DFT results

r2SCAN+D4 predicts that SiS2 in P2_1/c, #14 has a V/N of 23.7 Å³ per atom. Measurements on SiS2 (I-42d) find a volume of 21.34 Å³/atom (diffraction).
r2SCAN gives Sr3La3Zn2RuO12 in Cm, #8 a density ρ of 6.28 g/cm³, a ΔE vs. competing phases of 18 meV/atom and a cohesive energy of 5.61 eV atom⁻¹.
HSE06+D3 gives TlGaO2(OH)2 in Pnma a calculated minimum direct band gap of 2.52 eV, a calculated SOC-corrected band gap of 2.51 eV, a density ρ of 7.45 g/cm³ and a ΔE vs. competing phases of 34 meV/atom.
r2SCAN gives the (021) surface of Ni5Ge3 in C2/c (no spin) a γ_surf of 1.55 J/m2.